First-principles data

CaYPd<sub>2</sub>Sn<sub>2</sub> (P-3m1, No. 164) by SOGGA => formation energy -0.9 eV per atom
ordered GaSe<sub>0.5</sub>S<sub>0.5</sub> (R3m, No. 160) by rev-vdW-DF2 => electron effective mass 0.15 electron masses
Mn<sub>2</sub>Ir<sub>4</sub>GaAl (P4/mmm, No. 123) by HSE06 hybrid DFT => volume 14 Å³ per atom
La<sub>2</sub>Zr<sub>2</sub>O<sub>7</sub> (P2<sub>1</sub>, No. 4) by DFT (PBEsol) => computed smallest direct gap 4.005 eV
Au<sub>2</sub>ZnIn<sub>3</sub> (Pn-3m, No. 224) by DFT (PBEsol) => volume 22 Å³ per atom
MnGeBr<sub>4</sub> (C2/m, No. 12), on the lattice of MnGeCl4 by rVV10 => shear modulus (Hill average) 19.10 GPa, Young's modulus (Hill average) 51.46 GPa, largest spin moment on one atom 4.433 μB, Poisson's ratio (Hill average) 0.347
Sr<sub>2</sub>AuSn (Amm2, No. 38) by r2SCAN+SOC => volume 33 Å³ per atom
ZnScAlSe<sub>2</sub>Te<sub>2</sub> (C2, No. 5) by r2SCAN meta-GGA => volume 30 Å³ per atom
Ca<sub>3</sub>Sc<sub>3</sub>Sn<sub>2</sub>TaO<sub>14</sub> (P321, No. 150) by HSE06 hybrid DFT => formation energy -2.9 eV per atom
TiMoCo<sub>8</sub>Al<sub>2</sub> (P3m1, No. 156) by SevenNet-l3i5 (machine-learned potential) => volume 12 Å³ per atom
CsVF<sub>6</sub> (F-43m, No. 216) by DFT-LDA => volume 18 Å³ per atom
CV<sub>2</sub> (P-3m1, No. 164) by PET-MAD-S 1.6 (machine-learned potential) => volume 11 Å³ per atom; vs measured: CV2 (Pbcn): volume = 10.99 Å³/atom (diffraction)
KNaAl<sub>2</sub>Ge<sub>2</sub> (P4mm, No. 99), at 6 GPa by DFT (PBEsol) (remark: without LO-TO splitting) => highest zone-center phonon 355 cm⁻¹
SnGe<sub>3</sub>Se<sub>3</sub>Te (Pm, No. 6), +2.4% biaxial strain in the (001) plane, other dimensions held by r2SCAN meta-GGA => electron effective mass 0.27 electron masses
TeSe<sub>2</sub> (Pa-3, No. 205) by PET-OMat-S (machine-learned potential) (remark: doubtful: it includes the strain energy of another functional's geometry) => formation energy 0.2 eV per atom
Hg<sub>3</sub>Zn<sub>4</sub>Te<sub>7</sub> (R3m, No. 160), -4.5% biaxial strain in the (0001) plane, other dimensions held by Stillinger-Weber (force field) => energy relative to the unstrained cell 43.97 meV/atom, mean in-plane stress, positive in tension -5.507 GPa